Computed values

1. As3NS4Br2 (Cm, No. 8): r²SCAN+D4 net spin moment 0.00 Bohr magnetons per atom
2. Co2Li2GeO5 (Cc, No. 9): r²SCAN+U calculated E_gap 2.35 eV
3. FeNa3O4 (C2/c, No. 15): r²SCAN+U formation energy per atom -1.54 eV/atom
4. SrNiIn2 (Cmcm): DFT-r2SCAN density 6.64 g/cc, crystal binding energy relative to isolated atoms 3.23 eV/atom, Fermi-level density of states 0.468 per eV per atom
5. Ca2LiGe2 (P4/mbm, No. 127): DFT-r2SCAN density 3.19 g/cc, energy relative to competing phases 54 meV/atom, crystal binding energy relative to isolated atoms 3.30 eV/atom, Fermi-level density of states 0.25 per eV per atom
6. KFeO2 (I-42d): r²SCAN linear response, mean field Néel temperature in the mean-field approximation (linear response) 1516 K
7. GaZnLa (P6_3mc, No. 186): DFT-r2SCAN modulus of rigidity 43.6 GPa, elastic modulus (E) 107 GPa
8. CrBeN2 (R3m, No. 160): DFT-r2SCAN net spin moment 0.00 Bohr magnetons per atom
9. RuCoV2 (Fm-3m, No. 225): DFT (LDA) average volume per atom 12.1 A^3/atom
10. ZrCCl8 (P-1, No. 2): r²SCAN+rVV10 density 2.43 g/cc, energy relative to competing phases 41 meV/atom, crystal binding energy relative to isolated atoms 3.61 eV/atom
11. PtV2 (P4/nmm, No. 129): DFT-PBE density 10.93 g/cc, energy relative to competing phases 342 meV/atom, crystal binding energy relative to isolated atoms 5.57 eV/atom, Fermi-level density of states 1.50 per eV per atom
12. tetragonal LaOF (P4/nmm, No. 129): DFT-r2SCAN average volume per atom 15.9 A^3/atom; vs experiment: volume = 16.32 Å³/atom (diffraction)
13. CrLuB4 (Pbam, No. 55): DFT-r2SCAN maximum local magnetic moment 1.52 μB, volume magnetization μ0M 0.00 T, modulus of the electron spin polarization P(EF) 0.0 %, energy advantage of parallel spin alignment over the best alternative arrangement -194 meV per magnetic atom
14. TcBr3 (P-62m): DFT-HSE06 calculated E_gap 1.40 eV
15. ReRuCl7 (C2, No. 5): r²SCAN+rVV10 maximum local magnetic moment 1.20 μB, volume magnetization μ0M 0.00 T, energy advantage of parallel spin alignment over the best alternative arrangement -3 meV per magnetic atom
16. CuNaRb2F6 (Fm-3m, No. 225): DFT-r2SCAN average volume per atom 14.6 A^3/atom